Calculated properties

[PBE+D3] MgGeN2 (No. 156), +1.5% biaxial strain in the (0001) plane: volume per atom = 12 Å³ per atom
[PBEsol] B3 BeTe, at 1 GPa: volume per atom = 22 Å³ per atom
[PBE] K2S (Fm-3m), at 8 GPa: volume per atom = 27 Å³ per atom; vs measured: K2S (Fm-3m) at ambient pressure: volume = 33.65 Å³/atom (diffraction)
[r2SCAN] lucabindiite (KAs4O6Cl): volume per atom = 18 Å³ per atom; vs measured: volume = 17.68 Å³/atom (diffraction)